Calculations on zinc-blende CdTe (F-43m) (+0.5% [001] uniaxial strain) with r²SCAN yield an atomic volume of 35 A^3/atom. Experimentally, unstrained CdTe (F-43m) has a volume of 34.01 Å³/atom (diffraction). Calculations on alpha-LiAlO2 with r²SCAN yield an electron effective mass of 0.52 mₑ. Calculations on SnSi4Ge5 (I-4m2) (-1.2% biaxial strain in the (001) plane) with PET-OMat-S (machine-learned potential) yield a lowest ω_opt(Γ) (< 0 if imaginary) of 52.71 1/cm. With vdW-DF-cx, we obtain for BePbSTe (R3m) (under uniaxial strain of +2.4% in the [11-20] direction, other dimensions fixed) a computed band gap of 0.0 eV. With GGA-PBEsol, we obtain for Mg5ZnO6 (P31m) an electron effective mass of 0.31 mₑ. Calculations on SnGe5Si2 (R3m) (at 4.5 GPa) with GFN1-xTB (tight binding) yield an atomic volume of 23 A^3/atom. Calculations on WMo3S8 (Pmm2) (+2.4% (010) biaxial strain) with GFN1-xTB (tight binding) (remark: doubtful: it relaxed to a cell whose proportions differ from the given one's by over 8%) yield a harmonic mean of the directional hole effective masses of 0.864 mₑ, a ΔE vs. the undeformed cell of 12.10 meV/atom and an avg. in-plane stress (+ = tension) of 4.422 GPa. With GGA-PBEsol, we obtain for Ga2AlN3 (P3m1) an atomic volume of 11 A^3/atom. Calculations on KBiZrTiO6 (Cm) with MACE-MPA-0 (machine-learned potential) yield a compression modulus of 62 GPa. With GFN1-xTB (tight binding), we obtain for NbMoS4 (P-3m1) (+1.6% (0001) biaxial strain) (remark: doubtful: it relaxed to a cell whose proportions differ from the given one's by over 8%) an atomic volume of 17 A^3/atom. Calculations on FeNi (Pm-3m) with GGA-PBEsol yield an electronic DOS in a window of about ±0.2 eV centered on the Fermi energy of 1.571 states/eV per atom, an average vF of 2.416 10⁵ m/s, a spin polarisation near the Fermi level of -81.54 % and a maximum local spin moment of 2.691 μB. Experiment gives FeNi (alloy, Fm-3m) an ordered moment of 2.6 μB (for Fe, neutron diffuse scattering). With GGA-PBE, we obtain for CsFeS2 (Immm) (+3% (001) biaxial strain) an atomic volume of 31 A^3/atom. When unstrained CsFeS2 (Immm) is measured, the volume is 28.79 Å³/atom (diffraction). Calculations on HfNb4C2N3 (R3m) with GGA-PBEsol yield an atomic volume of 11 A^3/atom. Calculations on L12 Fe3Ga (Pm-3m) with revPBE yield a net magnetization of 1.8 Bohr magnetons per atom. With mBJ, we obtain for MgZn2Se3 (P3m1) a computed band gap of 3.0 eV. Calculations on TiOF2 (P4/mmm) (at 6 GPa) with GGA-PBE (remark: doubtful) yield an electron effective mass of 1.40 mₑ. With vdW-DF, we obtain for MoAs (P6_3/mmc) (remark: doubtful: it includes the strain energy of another functional's geometry) a ΔHf of 0.0 eV atom⁻¹. Calculations on Cs2Sn2Br3I3 (Cmmm) with SevenNet-l3i5+D3(BJ) (machine-learned potential) yield an atomic volume of 43 A^3/atom. With HSE, we obtain for a two-dimensional crystal of CrGaS2Cl2 (using the CrGaS2Br2 cell parameters) a computed band gap of 1.8 eV. With PET-OMat-S (machine-learned potential), we obtain for Pt5Al3 (Pbam) (+2.4% (001) biaxial strain) an atomic volume of 15 A^3/atom. Calculations on CsLiAu2Cl6 (I-4m2) (at a pressure of 3 GPa) with GGA-PBEsol yield an atomic volume of 25 A^3/atom. Calculations on T1-Mo5Si3 (+1% (001) biaxial strain) with MACE-MPA-0 (machine-learned potential) yield an atomic volume of 14 A^3/atom. Experimentally, unstrained Mo5Si3 (I4/mcm) has a volume of 14.17 Å³/atom (diffraction). Calculations on MgZn2O3 (R3) (+0.8% biaxial strain in the (0001) plane) with MACE-MPA-0 (machine-learned potential) yield an atomic volume of 12 A^3/atom. With B3LYP, we obtain for tetragonal BaTiO3 (P4mm) (-4.5% uniaxial strain along [001]) a computed band gap of 3.5 eV. In experiments on unstrained BaTiO3 (tetragonal, P4mm), the band gap is 3.3 eV.